Q: What does PBEsol ΔSCF, scaled to measurement give for GSAG (Gd<sub>3</sub>Sc<sub>2</sub>Al<sub>3</sub>O<sub>12</sub>)?
A: The estimated lowest 4f→5d absorption energy of Ce³⁺ is 2.71 eV.

Task: estimate the HSE06 result for trigonal BiScCrO<sub>7</sub> (P-3, trigonal).
Answer: calculated minimum direct energy gap 2.12 eV and calculated band gap with SOC 2.11 eV

Task: estimate the r2SCAN+rVV10 result for Mg3Zn12AlOF31 (Cm).
Answer: E<sub>ST</sub>(h⁺) 1.49 eV

Q: What does r2SCAN give for trigonal Ba<sub>4</sub>Ir<sub>9</sub>O<sub>27</sub> (P-3m1, trigonal)?
A: The enthalpy of formation is -1.32 eV atom⁻¹.

Task: estimate the HSE06 result for Cs3K(SO4)Te (P21/m).
Answer: cell volume per atom 28.6 Å^3/atom

Q: What does r2SCAN give for the (100) face of triclinic Ag<sub>4</sub>CuCd<sub>7</sub>In<sub>4</sub>Se<sub>15</sub>I (P1, triclinic) (remark: may be polar)?
A: The specific surface energy is 0.36 J m⁻².

Task: estimate the HSE06 result for triclinic SrSn<sub>3</sub>Nb<sub>8</sub>O<sub>24</sub> (P1, triclinic).
Answer: calculated band gap with SOC 2.78 eV

Task: estimate the r2SCAN result for the (013) surface of ZrRuTe (Pnma).
Answer: electron work function 3.77 eV

Q: What does r2SCAN give for the (100) face of tetragonal ScRh<sub>2</sub>Sb (I4/mmm, tetragonal)?
A: The specific surface energy is 1.35 J m⁻².

Q: What does r2SCAN+rVV10 give for rhombohedral KNdTeSe (R3m, rhombohedral)?
A: The cell volume per atom is 33.6 Å^3/atom.

Task: estimate the r2SCAN result for cubic Ni<sub>6</sub>PtSb (Fm-3m, cubic).
Answer: magnetization M 0.46 Bohr magnetons per atom

Task: estimate the HSE06 result for orthorhombic ordered Cs<sub>0.5</sub>Na<sub>0.5</sub>F (Pnma, orthorhombic).
Answer: calculated bandgap energy 7.99 eV